First-principles data

| Crystal | Space group | Case | Theory | Remark | Result | lab value |
|---|---|---|---|---|---|---|
| Ca3Sc2HfO9 | #164 | - | r2SCAN meta-GGA | - | V/N 13.6 Å³/atom | - |
| ZrMnGe | #139 | +1.5% [001] uniaxial strain | DFT-LDA | doubtful | strain-induced change in total energy 1.993 meV/atom; longitudinal stress in uniaxial tension (+) or compression (−) 2.077 GPa | - |
| C20H20AsF6O4S12 | #2 | pressure: 3 GPa | OFR2 | - | DOS near E_F (about ±0.4 eV) 0.067 states/eV per atom | - |
| Hf2PtS6 | #164 | - | rev-vdW-DF2 | - | modulus of rigidity (Hill average) 29.84 GPa; modulus of elasticity (Hill average) 72.44 GPa; elastic stiffness coefficient c11 156.8 GPa; elastic stiffness coefficient c12 35.12 GPa; elastic stiffness coefficient c13 12.95 GPa | - |
| Li2CdPbO4 | Imma | Imma order with 62% unlike pairs | r2SCAN meta-GGA | - | V/N 11.4 Å³/atom | - |
| Fe3Ir5CoNi | Pm | - | PET-OMat-S (machine-learned potential) | - | min. optical phonon freq. at Γ (imag. as negative) 98.12 1/cm | - |
| CsHgAlF6 | P312 | - | SCAN | doubtful: it includes the strain energy of another functional's geometry | ΔH_f -2.91 eV atom⁻¹ | - |
| ScAl3N4 | #215 | - | GGA-PBEsol | - | V/N 11.4 Å³/atom | - |
| HCl | Pnma | at 3 GPa | r2SCAN+D3(BJ) | - | V/N 14.7 Å³/atom | HCl (Cmc21) at ambient pressure: volume 19.77 Å³/atom (diffraction) |
| AlInB8P6Sb4 | #6 | +2% [010] uniaxial strain | r2SCAN meta-GGA | - | strain-induced change in total energy 3.989 meV/atom; longitudinal stress in uniaxial tension (+) or compression (−) 3.893 GPa | - |
| HfZrSi2C4 | #156 | +3% (0001) biaxial strain | GGA-PBEsol | - | 50th-percentile optical transition energy 3.640 eV; strain-induced change in total energy 21.74 meV/atom; average in-plane stress (tensile positive) 8.524 GPa | - |
| YIr2P2 | #129 | - | SevenNet-l3i5 (machine-learned potential) | - | V/N 16.3 Å³/atom | - |